HSE predicts that Ba5Re3O15Cl (space group P6_3cm) has a net magnetization of 0.0 μB per atom.

r²SCAN+U, with Eu²⁺ and U = 5 eV gives EuB2O3F2 (space group P63cm) a position of the lowest unoccupied 4f level (r2SCAN+U) of 13.7 eV and a top of the occupied 4f states (r2SCAN+U) of 2.7 eV.

r²SCAN+rVV10 predicts that CuSbCl (space group P-3m1) has a density ρ of 5.11 g/cc, an E_hull (compound itself excluded from the hull) of 95 meV per atom and an atomization energy per atom of 3.14 eV per atom.

GGA-PBE predicts that RbYZnTe3 (space group Cmcm) has a density ρ of 4.81 g/cc, an E_hull (compound itself excluded from the hull) of -7 meV per atom and an atomization energy per atom of 3.32 eV per atom.

r²SCAN predicts that TbAu2Cd (space group Fm-3m) has a density ρ of 13.28 g/cc and a Fermi-level density of states of 0.509 per eV per atom.

r²SCAN+U predicts that Li10Fe9O19 (space group P-1) has a density ρ of 4.27 g/cc and an E_hull (compound itself excluded from the hull) of 47 meV per atom.

derived from G₀W₀@HSE06 predicts that Cs2SrH4 (space group I4/mmm) (start: HSE06) has a G0W0 correction to the HSE06 band gap of 1.75 eV.

r²SCAN+U+rVV10 gives NiCoCl4 (space group Imma) a density ρ of 3.54 g/cc and an E_hull (compound itself excluded from the hull) of 6 meV per atom.

r²SCAN gives MnFeNi2 (space group Fm-3m) a density ρ of 7.91 g/cc, an E_hull (compound itself excluded from the hull) of 100 meV per atom, an atomization energy per atom of 4.40 eV per atom and a Fermi-level density of states of 1.33 per eV per atom.

r²SCAN predicts that Sr4Cr3O7 (space group Immm) has a maximum on-site magnetic moment of 2.72 Bohr magnetons, a saturation magnetisation μ_0M_s of 0.00 T and a ferromagnetic stabilization energy relative to the lowest competing magnetic order of -306 meV per magnetic atom.

r²SCAN predicts that Ta5C2PS2 (space group P3m1) has a formation energy from the elements of -0.9 eV per atom.

r²SCAN gives HfPd2 (space group I4/mmm) an average volume per atom of 17 A^3/atom.

r²SCAN gives Pb2YSbO6 (space group Fm-3m) a net magnetization of 0.0 μB per atom.

r²SCAN predicts that NdZn5 (space group P6/mmm) has an average volume per atom of 17 A^3/atom. Experimentally, it has a volume of 17.88 Å³/atom (diffraction).

HSEsol predicts that RbCdAs (space group P-6m2) has a net magnetization of 0.0 μB per atom.

r²SCAN+rVV10 gives FeGa4N5 (space group C2) a maximum on-site magnetic moment of 3.40 Bohr magnetons, a saturation magnetisation μ_0M_s of 0.00 T and a ferromagnetic stabilization energy relative to the lowest competing magnetic order of -441 meV per magnetic atom.

r²SCAN predicts that RbCr3S5 (space group C2/m) has an average volume per atom of 20 A^3/atom.

r²SCAN+U predicts that Ni3HF5 (space group Pmn21) has a maximum on-site magnetic moment of 1.67 Bohr magnetons, a saturation magnetisation μ_0M_s of 0.00 T and a ferromagnetic stabilization energy relative to the lowest competing magnetic order of -60 meV per magnetic atom.

r²SCAN predicts that CsMgAs (space group P4/nmm) has a density ρ of 4.13 g/cc, an E_hull (compound itself excluded from the hull) of -137 meV per atom and an atomization energy per atom of 2.59 eV per atom.

r²SCANh predicts that K2LiLuP2 (space group Ibam) has a formation energy from the elements of -1.0 eV per atom.

the learned potential PET-OMATPES predicts that Na2NiO2 (space group Immm) has an energy above the crystal of the lowest-lying other structure found after optimizing both solely with an ML potential of -6 meV per atom.

r²SCAN gives Rb2AgRuBr6 (space group P-3m1) a formation energy from the elements of -1.1 eV per atom.

r²SCAN gives CuMn2Ge2O6(OH)4 (space group P21/c) a maximal altermagnetic spin-splitting energy of 0.49 eV, a mean altermagnetic band splitting of 0.163 eV and an energy by which the lowest altermagnetic ordering is favored over its best non-AM competitor of 1.7 meV per magnetic atom.

HSE gives Ag4TiTe4 (space group I-42m) a theoretical smallest valence-to-conduction band separation at the same k-point of 1.84 eV.